When FKNb4O5 (P4/mmm) is measured, the volume is 13.15 Å³/atom (diffraction). We ran r2SCAN meta-GGA on FKNb4O5 [P4/mmm, No. 123] and found that its V/N is 13.2 Å3/atom.
When Ba3ZrTi2O9 (barium zirconium titanium oxide) [P-3m1, No. 164] is calculated with GGA-PBEsol, the V/N is 13.3 Å3/atom.
When BaInP (barium indium phosphide) [I41md, No. 109] (at 3 GPa) is calculated with GGA-PBEsol, the V/N is 27.1 Å3/atom.
We ran GGA-PBEsol on the Rh-Ni-Cu-Al compound RhNiCuAl3 [P4mm, No. 99] and found that its V/N is 12.6 Å3/atom.